Task: estimate the MACE-MPA-0 (machine-learned potential) result for ordered Ge0.25Sn0.5Si0.25O2 (Imm2, No. 44).
Answer: volume per atom 11 Å³ per atom

Task: estimate the PET-MAD-S 1.6 (machine-learned potential) result for Au2Cu (C2/c, No. 15).
Answer: volume per atom 16 Å³ per atom

Q: What does SevenNet-l3i5 (machine-learned potential) give for ZrTa (Cmmm)?
A: The volume per atom is 20 Å³ per atom.

Task: estimate the PBE result for ZnCdMgO3 (P3m1, No. 156).
Answer: volume per atom 14 Å³ per atom

Task: estimate the PBEsol result for AlInScN3 (Imm2, No. 44).
Answer: volume per atom 11 Å³ per atom

Q: What does rev-vdW-DF2 give for α-germanium monoselenide?
A: The volume per atom is 24 Å³ per atom.
In experiments on it, the volume is 22.91 Å³/atom (diffraction).

Q: What does PBEsol give for CsICl2 (R-3m)?
A: The volume per atom is 34 Å³ per atom.
In experiments on it, the volume is 35.27 Å³/atom (diffraction).

Q: What does CHGNet 0.3.0 (machine-learned potential) give for pyrite-type magnesium ditelluride?
A: The volume per atom is 30 Å³ per atom.
When it is measured, the volume is 28.89 Å³/atom (diffraction).